With AM05, we obtain for fcc Ni an elastic constant C12 of 183.1 GPa, an elastic constant C44 of 152.5 GPa, a largest spin moment on one atom of 0.600 μB, a Poisson's ratio (Hill average) of 0.293, a longitudinal speed of sound in a polycrystal of 6.297 km/s and a transverse speed of sound in a polycrystal of 3.409 km/s. In experiments on it, the C12 is 154.9 GPa (fcc, 298 K), the C44 is 124.7 GPa (single crystal, 293 K, adiabatic), the ordered moment is 0.62 μB (for Ni, neutron scattering), the Poisson's ratio is 0.31 (polycrystal, 295 K), the longitudinal speed of sound is 5.8 km/s (isotropic material) and the transverse speed of sound is 3 km/s (isotropic).